Compound & Symmetry & Method & Result & experiment \\
\hline
LiZnHB2O5 & P1 & hybrid DFT (HSE06) & calculated bandgap energy 5.99 eV & - \\
AgNCl & Fddd, #70 & r²SCAN+rVV10 & mean atomic volume 23.2 A^3/atom & - \\
perovskite lutetium nickelate & Pnma, #62 & r²SCAN+rVV10 & highest magnetic moment on any atom 1.32 Bohr magnetons; volume magnetization μ0M 0.23 T; min(E_non-FM) − EFM 13 meV per magnetic atom & ordered moment = 1.4 μB (for Ni, the larger of two Ni sites' moments, at 2 K, by neutron diffraction, on a powder) \\
Na₂HgS₂ & C2/m, #12 & DFT (r2SCAN) & heat of formation -0.91 eV/atom & - \\
AgBiSCl₂ & Cmcm, #63 & r²SCAN+D4 & volumetric mass density 5.84 g/cm^3; decomposition energy (negative if stable) -24 meV per atom & - \\
SrMnAs₂ & Imm2, #44 & DFT (r2SCAN) & calculated bandgap energy 0.00 eV & - \\
Zr₃Nb₂GaAl₃ & P6₃/mcm, #193 & DFT (r2SCAN) & mean atomic volume 18.5 A^3/atom & - \\
Li₃BiS₃ & R3c, #161 & DFT (r2SCAN) & net magnetic moment μ 0.00 μB per atom & - \\
Ba₃NbVO₈ & R3m, #160 & DFT (r2SCAN) & heat of formation -3.15 eV/atom & - \\
monoclinic bismuth antimonate & - & DFT (PBE) & mean atomic volume 13.9 A^3/atom & volume = 12.86 Å³/atom (293 K, diffraction) \\
AgSrI & Pnma, #62 & DFT (r2SCAN) & net magnetic moment μ 0.00 μB per atom & - \\
SnGeS₂ & Pmc2₁, #26 & optB86b-vdW & net magnetic moment μ 0.00 μB per atom & - \\